DFT (r2SCAN) gives reidite (zirconium(IV) silicate) a lattice thermal conductivity in its best direction at 300 K by the Boltzmann equation in r2SCAN of 18.24 W/(m K).
DFT (r2SCAN) gives Fe3Ge2 in R-3m a magnetic moment of 0.00 μB/atom. Measurements on Fe1.5Ge (alloy, Ni2In type, P63/mmc) find a saturation moment per atom of 0.84 μB.
DFT (r2SCAN) gives the (101) surface of YNi4Ge2 in Pnma (no spin) a surface energy of 1.24 J/m2.
G0W0@r2SCAN (with r2SCAN's spin-orbit coupling added) gives Mg₂Nb₂O₇ in C2/m, No. 12 a calculated least direct gap by G0W0 with spin-orbit coupling of 6.07 eV and a calculated excess of the least direct gap over the band gap by G0W0 with spin-orbit coupling of 0.19 eV.
hybrid DFT (HSE06) predicts that CdGa4Sb4Se in R3m has a calculated band gap of 0.69 eV.
r2SCAN+rVV10 predicts that kesterite-type copper zinc tin sulphide has a rise of the highest Raman-active line for 1% of linear compression of 14.7 cm⁻¹.
r2SCAN+rVV10 predicts that the (31-1) surface plane of Ho₄MgS₇ in Cm, No. 8 has a surface energy of 0.84 J/m2.
DFT (r2SCAN) gives the (001) surface plane of Ruddlesden–Popper Ba₃Sn₂O₇ an ionization potential of 3.89 eV.
DFT (r2SCAN) gives Y2RhSi in Amm2 a shear modulus of 29 GPa and a Young's modulus of 79 GPa.
DFT (r2SCAN) predicts that Mn₃Fe in P4/mmm, No. 123 has a bulk modulus of 111 GPa.
r2SCAN+U gives Ca₂TaMoO₆ in P2₁/m, No. 11 a calculated band gap of 2.34 eV.
DFT (r2SCAN) predicts that Rb₅Sb₂As₂ in C2/m, No. 12 has a volume of 40.4 Å³/atom.
r2SCAN+rVV10 gives RbHg₂Br₅ in P2₁/m, No. 11 a volume of 32.5 Å³/atom.
DFT (r2SCAN) predicts that the (100) surface plane of Rb₆Si₁₀O₂₃ in Amm2, No. 38 has an ionization potential of 5.03 eV.
DFT (r2SCAN) predicts that Y2AsS in R-3m has a density of 5.16 g/cm³, an energy above competing phases of 2 meV/atom, a cohesive energy of 5.59 eV/atom and a states at Fermi level of 0.30 per eV per atom.
r2SCANh predicts that InGa₃N₄ in Cm, No. 8 has a calculated least direct gap of 2.11 eV, a calculated band gap with spin-orbit coupling of 2.11 eV, a density of 6.43 g/cm³ and an energy above competing phases of 56 meV/atom. When InGa3N4 (alloy, P63mc) is measured, the band gap is 2.55 eV (film, 105 nm, 295 K, optical transmission).
DFT (r2SCAN) predicts that the (0001) surface plane of Hf₃Ti₂Al₃ in R-3m, No. 166 has a surface energy of 1.92 J/m2.
DFT-PBEsol predicts that TaV₂C in Cmcm, No. 63 has a phonon-limited resistivity at 300 K along the best direction, with spin-orbit coupling of 14.44 μΩ cm, a ratio of the highest to the lowest resistivity by direction, with spin-orbit coupling of 1.10, a phonon-limited resistivity at 77 K by Ziman's formula, with spin-orbit coupling of 1.29 μΩ cm, a rise of the phonon-limited resistivity with temperature at 300 K, with spin-orbit coupling of 0.426 % per K, a Drude lifetime of the electrons at 300 K, with spin-orbit coupling of 21.8 fs and a plasma energy in PBEsol, with spin-orbit coupling of 3.85 eV.
DFT (r2SCAN) gives Hf₄BN₃ in P4/mmm, No. 123 a volume of 12.2 Å³/atom.
r2SCAN+rVV10 predicts that BiAs₂S₄ in P1, No. 1 has a bulk modulus of 24 GPa.
hybrid DFT (HSE06) predicts that AgSnF₆ in P-1, No. 2 has a calculated band gap of 2.88 eV.
DFT (r2SCAN) gives LuMn₆Sn₄Ge₂ in P6/mmm, No. 191 a shear modulus of 57 GPa and a Young's modulus of 135 GPa.
DFT (r2SCAN) predicts that the (31-2) surface plane of Y₃Ti₂N₄ in C2/m, No. 12 has a work function of 2.64 eV.
r2SCAN+rVV10 predicts that MgGa2SnN4 in Pmn21 has a magnetic moment of 0.00 μB/atom.